First-principles data

Crystal	Space group	Case	Functional	Remark	Highest Γ-point phonon frequency [cm⁻¹]	measured
Ba₄AsSe₂F	P2/m, No. 10	-	PET-MAD-S 1.6+D3(BJ) (machine-learned potential)	without LO-TO splitting	162	-
Zn₃MgTe₄	Pmm2, No. 25	-	DFT (r2SCAN)	without LO-TO splitting	271	-
TiN	-	+1% equibiaxial strain in (111)	hybrid DFT (HSE06)	without LO-TO splitting	537	-
Sr3Sc4O9	R-3	-	DFT-PBEsol	without LO-TO splitting	744	-
LiAuPtTi	I4̄m2, No. 119	-	DFT (r2SCAN)	without LO-TO splitting	393	-
beta-Mg₂Si	-	+1.5% equibiaxial strain in (110)	DFT (r2SCAN)	without LO-TO splitting	283	unstrained Mg2Si (Fm-3m): highest zone-centre phonon = 267 cm⁻¹ (at 300 K)
Fe₄LaCa₃C₄	I4mm, No. 107	-0.5% equibiaxial strain in (100)	SevenNet-0 (machine-learned potential)	without LO-TO splitting	479	-
Fe7Co	R-3m	-	DFT (r2SCAN)	without LO-TO splitting	308	-
IrCsS₂	P3̄m1, No. 164	-	hybrid DFT (HSE06)	without LO-TO splitting	345	-
In₂CuAgSe₄	I4̄, No. 82	shear strain of +4.5% between the [001] and [100] directions	DFT (r2SCAN)	without LO-TO splitting	212	-
NaKGe₂H₆	Pm, No. 6	-	DFT (r2SCAN)	without LO-TO splitting	1828	-
AlB₃N₃Sb	R3m, No. 160	-	DFT (r2SCAN)	without LO-TO splitting	1224	-
SiSTe	R3̄m, No. 166	+0.75% equibiaxial strain in (0001)	r2SCAN+D3(BJ)	without LO-TO splitting	431	-
CdMg₃	Fm3̄m, No. 225	in the Mg₃Nd lattice	DFT (r2SCAN)	without LO-TO splitting	176	-
InTlCs₂Cl₄	P2/m, No. 10	-	PET-OMat-S (machine-learned potential)	without LO-TO splitting	137	-
NbTaAu₂Ag₄S₈	P4̄m2, No. 115	-1% equibiaxial strain in (001)	DFT-PBEsol	without LO-TO splitting	388	-
InMg₇	Fm3̄m, No. 225	-	SOGGA	without LO-TO splitting	263	-
CaSrBa₂Sb₂	P4̄m2, No. 115	-	hybrid DFT (HSE06)	without LO-TO splitting	173	-
wurtzite CdSe	-	-1% equibiaxial strain in (0001)	DFT-PBEsol	without LO-TO splitting	188	-
Sc₃Sb₂S	Immm, No. 71	in the Sc₃As₂S lattice	DFT-PBEsol	without LO-TO splitting	375	-
Pb2MgSnS4	P2/m	on the lattice of Pb2MgSnSe4	PET-OMAD-S (machine-learned potential)	without LO-TO splitting	227	-
SnOsMn₂	F4̄3m, No. 216	in the Mn₂FeSn lattice	hybrid DFT (HSE06)	without LO-TO splitting	213	-
NbRu3	P63/mmc	on the lattice of VRu3	hybrid DFT (HSE06)	without LO-TO splitting	279	-
La₂Ag	P4/mmm, No. 123	-	DFT-PBEsol	without LO-TO splitting	103	-
Fr3CsPt2H4	Amm2	-1.5% biaxial strain in the (100) plane	hybrid DFT (HSE06)	without LO-TO splitting	1971	-
CaC₂N₂Se₂	C2/c, No. 15	uniaxial strain ε = +1.2% along [010]	PET-OMat-S (machine-learned potential)	without LO-TO splitting	2051	-
In₂YRbF₆	R3, No. 146	-	hybrid DFT (HSE06)	doubtful; without LO-TO splitting	452	-
LiKRbP	P6₃mc, No. 186	-	HISS	doubtful: it relaxed to a cell whose proportions differ from the given one's by over 8%; without LO-TO splitting	308	-
InY₃N	Pm3̄m, No. 221	+2.25% equibiaxial strain in (001), other strain components zero	BEEF-vdW	without LO-TO splitting	384	-
Rh₃Si	P4/mmm, No. 123	-	DFT-PBEsol	without LO-TO splitting	373	-
W₂NiCoAs₄	P3̄m1, No. 164	in the CoNiW₂P₄ lattice	hybrid DFT (HSE06)	without LO-TO splitting	363	-
Pt₄SrO₈	R3̄m, No. 166	in the SrNi₄O₈ lattice	DFT-PBEsol	without LO-TO splitting	605	-